DFT results

Calculations on WNbAl6 (P4/mmm) with PBEsol yield a mass per unit volume of 5.982 g/cm3, a mean nearest-neighbor separation of 2.694 Å, a lattice constant a of 3.810 Å, a c of 8.390 Å and an average nearest-neighbor distance at the 12-coordinate W site of 2.770 Å.
Calculations on PbZnF4 (Cmc21) with PBEsol yield a calculated lowest direct band-gap energy E_dir of 4.775 eV.
With PET-MAD-S 1.6 (machine-learned potential), we obtain for HfZrTi2N4 (Cm) (+3% uniaxial strain along [010]) an energy relative to the unstrained structure of 8.921 meV/atom and a σ_uniaxial (tensile > 0) of 8.892 GPa.
With r2SCAN+D3(BJ), we obtain for diindium sulfide (Pn-3m) a calculated band-gap energy of 0.0 eV.
Calculations on HgZnSeTe (R3m) (+2% uniaxial strain along [11-20]) with Stillinger-Weber (force field) yield a lowest zone-centre optic mode frequency (negative when imaginary) of 56.01 cm^-1.
Calculations on lanthanum(III) oxide (P6/mmm) (starting from the P321 structure) with PBEsol yield a formation energy per atom of -3.3 eV atom⁻¹. Measurements on La2O3 (A-type hexagonal, P-3m1) find a formation enthalpy of -1793.7 kJ/mol, or -3.7181 eV/atom.
Calculations on TlAg2I3 (Cmcm) with PBEsol yield an incompressibility of 17 GPa.
Calculations on BN (Fmm2) (+1.2% uniaxial strain along [100]) with r2SCAN+rVV10 yield a calculated band-gap energy of 3.9 eV. In experiments on unstrained BN (hexagonal, P63/mmc), the band gap is 5.97 eV (single crystal).
Calculations on TiReSi (P-62m) (+1% strain applied along the [0001] axis) with r2SCAN yield a density of states within about 0.2 eV of the Fermi energy of 0.227 states/eV per atom, an energy relative to the unstrained structure of 1.243 meV/atom and a σ_uniaxial (tensile > 0) of 2.781 GPa.
Calculations on Si3C2Ge (P3m1) with PBE+SOC yield a formation energy per atom of 0.2 eV atom⁻¹.
Calculations on Si4C3Ge (P3m1) with LDA yield a V/N of 13 Å3/atom.
With MACE-MPA-0 (machine-learned potential), we obtain for RuCo2 (I4/mcm) a V/N of 13 Å3/atom.
Calculations on Mn3Ru3In2C2 (P4mm) with r2SCAN (remark: doubtful: it includes the strain energy of another functional's geometry) yield a formation energy per atom of 0.0 eV atom⁻¹.
Calculations on InGaP2 (P3m1) (under biaxial strain of -1.6% in the (0001) plane) with GFN1-xTB (tight binding) yield a lowest zone-centre optic mode frequency (negative when imaginary) of 52.26 cm^-1.
Calculations on CdZnSSe (P3m1) (-3% biaxial strain in the (0001) plane) with PBEsol (remark: doubtful: the gap is so narrow that the bands may be inverted) yield a hole effective mass mh* harmonically averaged over directions of 0.184 m0.
Calculations on La2RuAlO6 (P4/mmm) (pressurized to 7.5 GPa) with PBEsol yield a V/N of 11 Å3/atom.
With PBEsol, we obtain for LaYSb2 (P4/mmm) a calculated band-gap energy of 0.0 eV.
With HSE06, we obtain for a 2D slab of InSbSe2Te a calculated band-gap energy of 1.1 eV.
Calculations on Nb4VC2N3 (P-6m2) with PBE yield a density of states within about 0.2 eV of the Fermi energy of 0.510 states/eV per atom.
With PBE, we obtain for thortveitite-type Mg2As2O7 (C2/m) (-2% uniaxial strain along [100]) an electron effective mass m* of 0.40 m0.
Calculations on WSnS4 (P-6m2) with PBE+D3(BJ) yield a lowest zone-centre optic mode frequency (negative when imaginary) of 32.00 cm^-1.
With MACE-MPA-0 (machine-learned potential), we obtain for Fe2CuNi5 (Pmmm) (under biaxial strain of +1% in the (001) plane) a V/N of 11 Å3/atom.
With PBEsol, we obtain for K3B2Nb3O12 (P31m) (under biaxial strain of +1.6% in the (0001) plane) a lattice constant a of 8.945 Å, a c of 3.870 Å, a mass per unit volume of 3.775 g/cm3, a mean nearest-neighbor separation of 1.854 Å, a minimum distance from K to its nearest neighbors of 2.835 Å and a distance from potassium to the furthest atom in its first coordination sphere of 3.337 Å. When unstrained K3B2Nb3O12 (P31m) is measured, a = 8.753, c = 3.966 Å (diffraction).
Calculations on C40 tantalum disilicide (-1.5% strain applied along the [1-100] axis) with r2SCAN yield a V/N of 14 Å3/atom. Experiment gives unstrained TaSi2 (P6422) a volume of 14.47 Å³/atom (diffraction).